According to r2SCAN, Lu₂NS in P6₃/mmc, hexagonal has a volume of 16.2 A^3/atom.
According to r2SCAN, LaSi₂TaO₈ in I-4, tetragonal has a volume of 10.6 A^3/atom.
At the PET-OMat-S (machine-learned potential) level, BeZn4S4Se in Imm2 shows a volume of 19.6 A^3/atom.
According to CHGNet 0.3.0 (machine-learned potential), CaCu5-type SrPt₅ has a volume of 19.3 A^3/atom. In the lab, SrPt5 (P6/mmm) shows a volume of 18.35 Å³/atom (diffraction).